Experimentally, bulk SiO2 (P42/mnm) has an optical gap of 8.75 eV (single crystal, 290 K, optical absorption threshold).
Task: estimate the HSE06 hybrid DFT result for a (001) slab of rutile-type SiO2 (6.7 Å film).
Answer: calculated Eg (direct) 4.361 eV

Q: What does DFT (PBEsol) give for a (11-20) slab of rhombohedral ordered Ga0.5Al0.5Sb (R3m) (8.7 Å film)?
A: The calculated Eg (direct) is 0.960 eV.